Computed values

Task: estimate the DFT-PBEsol result for NaMnSe2 [I-4m2, No. 119].
Answer: elastic constant C12 20.47 GPa, elastic constant C13 30.20 GPa, elastic constant C33 54.64 GPa, elastic constant C44 5.78 GPa, largest spin moment on one atom 3.641 μB and Poisson's ratio (Hill average) 0.391

Q: What does DFT-r2SCAN give for wurtzite InAs (ε_[0001] = +0.8%, uniaxial)?
A: The mean transverse strain is -0.167 %.

Task: estimate the LAK result for LiFeI4 [I-4, No. 82] (remark: not the ground state).
Answer: largest spin moment on one atom 3.762 μB

Q: What does rSCAN give for Cr3Rh [Pm-3m]?
A: The volume is 12 Å³/atom.

Task: estimate the DFT-PBEsol result for RbVBr3 [P63/mmc, No. 194] (remark: not the ground state).
Answer: energy of formation -1.3 eV/atom

Q: What does DFT-PBEsol give for Ga2Al3Sb5 [Imm2]?
A: The volume is 29 Å³/atom.

Q: What does DFT-PBEsol give for Li2Pb2S3 [C2/m, No. 12]?
A: The bulk modulus is 29 GPa.

Q: What does DFT-HSE06 give for NaAgGa2O4 [R-3m, No. 166] ((2,2) superlattice) (remark: doubtful: it includes the strain energy of another functional's geometry)?
A: The energy of formation is -1.5 eV/atom.

In the lab, unstrained ZnSe (F-43m) shows a volume of 22.76 Å³/atom (diffraction).
Task: estimate the DFT-r2SCAN result for sphalerite ZnSe (ε_[001] = +1.5%, uniaxial).
Answer: volume 23 Å³/atom

Task: estimate the DFT-HSE06 result for Hf4AsGaN2 [P-6m2, No. 187] (keeping the Hf4AuGaN2 lattice).
Answer: calculated band gap 0.0 eV

Q: What does AK13 give for CsLiO [P4/nmm, No. 129] (remark: doubtful)?
A: The mean electron mass is 0.63 m_e.

Task: estimate the DFT-r2SCAN result for Hf3ZrCN3 [P4/mmm, No. 123].
Answer: resistivity from phonons at 300 K (in the basal plane) 16.38 μΩ cm, resistivity from phonons at 300 K (along c) 25.69 μΩ cm, electron-phonon coupling constant λ 0.743 and electrons' mean free path at 300 K 5.217 nm